First-principles data

Rb2HgSnTe4 (I-42m) was studied in r²SCAN, where its volume per atom equals 37.4 Å3/atom. When it is measured, the volume is 35.31 Å³/atom (100 K, diffraction).